First-principles data

Within hybrid DFT (HSE06), tolbachite (CuCl2) [C2/m] is found to have a largest magnitude of the magnetisation integrated over one Cu-centred atomic sphere of 0.65 Bohr magnetons and a largest magnitude of the magnetisation integrated over one Cl-centred atomic sphere of 0.14 Bohr magnetons. Experiment gives it an ordered moment of 0.5 μB (for Cu, at 2 K, by neutron diffraction, on a powder).
Au1 Cl6 Hg1 K2 [C2/m] was studied in hybrid DFT (HSE06), where its largest magnitude of the magnetisation integrated over one Au-centred atomic sphere equals 0.44 Bohr magnetons.
Within hybrid DFT (HSE06), O4 Ta1 V1 [P2/c] is found to have a largest magnitude of the magnetisation integrated over one V-centred atomic sphere of 1.54 Bohr magnetons.
Br1 Cl2 Mn1 Na1 [Cmcm] was studied in hybrid DFT (HSE06), where its largest magnitude of the magnetisation integrated over one Mn-centred atomic sphere equals 4.52 Bohr magnetons.
Within hybrid DFT (HSE06), Ag1 Cd3 F20 Zr3 [P63/m] is found to have a largest magnitude of the magnetisation integrated over one Ag-centred atomic sphere of 0.60 Bohr magnetons.
Br5 Co1 Cu1 K1 [C2/c] was studied in hybrid DFT (HSE06), where its largest magnitude of the magnetisation integrated over one Co-centred atomic sphere equals 2.60 Bohr magnetons and its largest magnitude of the magnetisation integrated over one Cu-centred atomic sphere equals 0.55 Bohr magnetons.
Rb2MnF6 [Fm-3m] was studied in hybrid DFT (HSE06), where its largest magnitude of the magnetisation integrated over one Mn-centred atomic sphere equals 2.53 Bohr magnetons.
Within hybrid DFT (HSE06), Cs1 F8 Mo1 Pb2 [P-1] is found to have a largest magnitude of the magnetisation integrated over one Mo-centred atomic sphere of 1.75 Bohr magnetons.
Cr3 Na3 O8 Ti1 [R-3m] was studied in hybrid DFT (HSE06), where its largest magnitude of the magnetisation integrated over one Cr-centred atomic sphere equals 2.47 Bohr magnetons.
ScTaV2O6 [R3] was studied in hybrid DFT (HSE06), where its largest magnitude of the magnetisation integrated over one V-centred atomic sphere equals 2.14 Bohr magnetons.
Within hybrid DFT (HSE06), Ag5 Cd1 Cl12 [P-1] is found to have a largest magnitude of the magnetisation integrated over one Ag-centred atomic sphere of 0.42 Bohr magnetons and a largest magnitude of the magnetisation integrated over one Cl-centred atomic sphere of 0.25 Bohr magnetons.
Within hybrid DFT (HSE06), Rh1 Te4 Ti2 [C2/m] is found to have a largest magnitude of the magnetisation integrated over one Ti-centred atomic sphere of 0.93 Bohr magnetons.
Cu3 Fe1 Na4 O8 [R-3m] was studied in hybrid DFT (HSE06), where its largest magnitude of the magnetisation integrated over one Fe-centred atomic sphere equals 4.05 Bohr magnetons, its largest magnitude of the magnetisation integrated over one Cu-centred atomic sphere equals 1.06 Bohr magnetons and its largest magnitude of the magnetisation integrated over one O-centred atomic sphere equals 0.46 Bohr magnetons.
Within hybrid DFT (HSE06), Ga1 Ni1 Te2 [I-42d] is found to have a largest magnitude of the magnetisation integrated over one Ni-centred atomic sphere of 0.91 Bohr magnetons.
NH4Fe(HCO2)Cl2 [C2/c] was studied in hybrid DFT (HSE06), where its largest magnitude of the magnetisation integrated over one Fe-centred atomic sphere equals 3.44 Bohr magnetons.
Within hybrid DFT (HSE06), Al1 Cr1 O6 V2 [R3] is found to have a largest magnitude of the magnetisation integrated over one Cr-centred atomic sphere of 2.39 Bohr magnetons and a largest magnitude of the magnetisation integrated over one V-centred atomic sphere of 1.54 Bohr magnetons.
Au2 Ga1 Ni1 O6 [C2/c] was studied in hybrid DFT (HSE06), where its largest magnitude of the magnetisation integrated over one Ni-centred atomic sphere equals 0.91 Bohr magnetons.
Within hybrid DFT (HSE06), Cs5PdO2Se [P4/mmm] is found to have a largest magnitude of the magnetisation integrated over one Pd-centred atomic sphere of 0.43 Bohr magnetons and a largest magnitude of the magnetisation integrated over one O-centred atomic sphere of 0.27 Bohr magnetons.
Within hybrid DFT (HSE06), Co2 Li1 O4 [P2/m] is found to have a largest magnitude of the magnetisation integrated over one Co-centred atomic sphere of 1.02 Bohr magnetons.
VOBr (vanadium(III) oxybromide) [Pmmn] was studied in hybrid DFT (HSE06), where its largest magnitude of the magnetisation integrated over one V-centred atomic sphere equals 1.53 Bohr magnetons.
Ba2 Bi1 Co1 O6 [I4/mmm] was studied in hybrid DFT (HSE06), where its largest magnitude of the magnetisation integrated over one Co-centred atomic sphere equals 2.96 Bohr magnetons and its largest magnitude of the magnetisation integrated over one O-centred atomic sphere equals 0.16 Bohr magnetons.
Within hybrid DFT (HSE06), Ir1 La3 O7 [Cmcm] is found to have a largest magnitude of the magnetisation integrated over one Ir-centred atomic sphere of 0.91 Bohr magnetons and a largest magnitude of the magnetisation integrated over one O-centred atomic sphere of 0.13 Bohr magnetons.
Within hybrid DFT (HSE06), Cr1 Fe3 O24 P6 Sb2 [R3] is found to have a largest magnitude of the magnetisation integrated over one Fe-centred atomic sphere of 4.14 Bohr magnetons, a largest magnitude of the magnetisation integrated over one Cr-centred atomic sphere of 2.46 Bohr magnetons and a largest magnitude of the magnetisation integrated over one O-centred atomic sphere of 0.10 Bohr magnetons.
Within hybrid DFT (HSE06), Fe1 H2 Li1 O10 P2 V1 [P1] is found to have a largest magnitude of the magnetisation integrated over one Fe-centred atomic sphere of 4.05 Bohr magnetons and a largest magnitude of the magnetisation integrated over one V-centred atomic sphere of 0.80 Bohr magnetons.